DFT (r2SCAN) run on Sn2RbCsP2 (P3m1) finished: volume = 33 Å³ per atom
hybrid DFT (HSE06) run on SnIn2ZnAs4 (I-42m) finished: volume = 27 Å³ per atom
r2SCAN+rVV10 run on Ba5W4O15 (P63/mmc) finished: volume = 14 Å³ per atom
DFT (r2SCAN) run on BiBaCsTeO6 (F-43m) finished: volume = 16 Å³ per atom
r2SCAN+rVV10 run on AlSc3Te4Se2 (I4_1/amd) finished: volume = 28 Å³ per atom
r2SCAN+rVV10 run on LaZnSbTe (P-3m1) finished: volume = 32 Å³ per atom
DFT (r2SCAN) run on Li2PdAu (Fm-3m) finished: volume = 14 Å³ per atom
r2SCANh run on Ge11Si13As2S52 (P1) finished: volume = 23 Å³ per atom
DFT (r2SCAN) run on lead hafnium oxide (Pnma) finished: volume = 15 Å³ per atom; vs expt.: PbHfO3 (Pbam): volume 14.10 Å³/atom (100 K, diffraction)
r2SCAN+rVV10 run on CsTcO2F4 (Cm) finished: volume = 17 Å³ per atom
DFT (r2SCAN) run on Na2Ti2SbO15P3 (P-1) finished: volume = 12 Å³ per atom
DFT (r2SCAN) run on ThSc7N8 (Fm-3m) finished: volume = 12 Å³ per atom
r2SCAN+rVV10 run on ordered In0.25Ga0.75Te (Pm) finished: volume = 32 Å³ per atom
DFT (r2SCAN) run on W26C27 (Amm2) finished: volume = 11 Å³ per atom
r2SCAN+rVV10 run on LiGaGeSe4 (I-4) finished: volume = 25 Å³ per atom
r2SCAN+rVV10 run on scandium sesquitelluride (R-3) finished: volume = 30 Å³ per atom; vs expt.: Sc2Te3 (Fddd): volume 29.41 Å³/atom (298 K, diffraction)